Crystal & Space group & Case & lab value & Theory & Remark & Result \\
\hline
S$_3$Zr & P2$_1$/m & +1.5% uniaxial strain along [010] & unstrained S3Zr (monoclinic S3Zr type, P21/m): highest zone-centre phonon = 527 cm⁻¹ (Raman spectroscopy) & r²SCAN+D3(BJ) & without LO-TO splitting & maximum zone-center phonon frequency (no LO-TO splitting) 541 cm⁻¹ \\
Ti4TaMo3Al2 & P4mm & - & - & HISS & - & theoretical E$_g$ 0.0 eV \\
AgCu$_5$ & P4/mmm & +1.5% uniaxial strain along [110] & - & r²SCAN+SOC & - & density of states within about 0.2 eV of the Fermi energy 0.290 states/eV per atom; strain energy E$_s$ 0.769 meV/atom; uniaxial stress (tension positive) 1.000 GPa \\
KTe & Pbam & - & - & r²SCAN+D3(BJ) & - & theoretical E$_g$ 1.0 eV \\
PSc$_2$Se & P4/mmm & - & - & LDA & - & Debye temperature Θ$_D$ from the average sound velocity 485.7 K \\
F$_2$STh & Pmmn & - & - & HSE06 & - & formation enthalpy -3.5 eV per atom \\
HfNbO4 & #109 & - & - & PET-OMat-S (machine-learned potential) & - & elastic constant C$_{44}$ 79.56 GPa; ν$_H$ 0.327; longitudinal sound speed in the polycrystalline material 6.550 km/s; transverse elastic wave velocity in the polycrystal 3.320 km/s; Debye temperature Θ$_D$ from the average sound velocity 476.5 K \\
ordered BeZn$_{0.25}$Cd$_{0.75}$Se$_2$ & P1 & - & - & r2SCAN & - & electron effective mass m* 0.19 m_e \\
MnFe2Pd3 & P4/mmm & on the lattice of MnFe2Co3 & - & HSE06 & - & magnetic moment per atom 1.9 μB/atom \\
BrOSr & C2/m & at 3 GPa & - & HISS & - & theoretical E$_g$ 5.5 eV \\
Pt$_3$Zn & I4/mmm & - & - & HSE06 & - & density of states within about 0.2 eV of the Fermi energy 0.812 states/eV per atom; average electron speed at the Fermi level 3.507 10⁵ m/s \\
InGaTe3 & Cmc21 & - & - & HSE06+D3(BJ) & - & volume 30 Å^3/atom \\
ZnPbP2 & I-42d & +1% biaxial strain in the (001) plane & - & r2SCAN & - & volume 24 Å^3/atom \\
CrMg$_2$O$_8$S & Amm2 & - & - & LDA & - & incompressibility 75 GPa \\
FePd$_3$ & I4/mmm & - & - & SevenNet-l3i5 (machine-learned potential) & - & modulus of rigidity (Hill average) 47.37 GPa; Hill-averaged Young's modulus 130.1 GPa; elastic constant C$_{11}$ 194.6 GPa; elastic constant C$_{12}$ 178.9 GPa; elastic constant C$_{13}$ 135.6 GPa; elastic constant C$_{33}$ 245.2 GPa \\
Na$_2$O$_6$TeTi & Fm$\bar{3}$m & - & - & DD-r²SCANH & - & theoretical minimum direct band gap 4.153 eV; 50th-percentile optical transition energy 9.523 eV \\
CdCs$_2$O$_4$Zn$_2$ & C2/m & - & - & r2SCAN & doubtful & hole eff. mass (directional harmonic avg.) 1.984 m_e \\
Ti3VC2N2 & R-3m & - & - & SCAN & - & theoretical E$_g$ 0.0 eV \\
Ga$_4$NbZr & F$\bar{4}$3m & - & - & PBEsol & - & volume 16 Å^3/atom \\
Sr$_4$Te$_3$ & R$\bar{3}$m & +1% uniaxial strain along [11-20] & - & PET-MAD-S 1.6 (machine-learned potential) & - & volume 42 Å^3/atom \\
OsOI2 & Immm & - & - & HSE06+D3(BJ) & - & density of states within about 0.2 eV of the Fermi energy 0.234 states/eV per atom; average electron speed at the Fermi level 8.175 10⁵ m/s \\
AlCuNbRu & F$\bar{4}$3m & - & - & HSE06 & - & formation enthalpy -0.4 eV per atom \\
LaBiCu2O2Te2 & P4mm & - & - & MACE-MPA-0 (machine-learned potential) & - & volume 20 Å^3/atom \\
C40 CrSi2 & P6222 & +4.5% uniaxial strain along [11-20], other dimensions held & - & PBEsol & - & lowest zone-centre optic mode frequency (negative when imaginary) 195.8 cm⁻¹ \\